CrCoTe2 (P-3m1) / SevenNet-l3i5 (machine-learned potential) / shear modulus (Hill average) 31.11 GPa / Young's modulus (Hill average) 82.99 GPa / elastic constant C11 118.6 GPa / elastic constant C12 59.87 GPa / elastic constant C13 64.20 GPa / elastic constant C33 137.0 GPa
wurtzite AlSb (P63mc) / AM05 / shear modulus (Hill average) 29.42 GPa / Young's modulus (Hill average) 74.48 GPa / elastic constant C11 96.28 GPa / elastic constant C12 35.80 GPa / elastic constant C13 25.69 GPa; vs lab value: AlSb (F-43m): shear modulus = 31.9 GPa, Young's modulus = 83 GPa (polycrystal, 298 K)
AgCu7O4 (R-3m) / PBEsol / shear modulus (Hill average) 4.63 GPa / Young's modulus (Hill average) 13.69 GPa / elastic constant C11 143.4 GPa / elastic constant C12 133.2 GPa / elastic constant C13 113.5 GPa
CdZnTe2 (P3m1) / PET-OMAD-S (machine-learned potential) / shear modulus (Hill average) 16.92 GPa / Young's modulus (Hill average) 44.89 GPa / elastic constant C11 64.42 GPa / elastic constant C12 32.82 GPa / elastic constant C13 28.03 GPa / elastic constant C33 82.20 GPa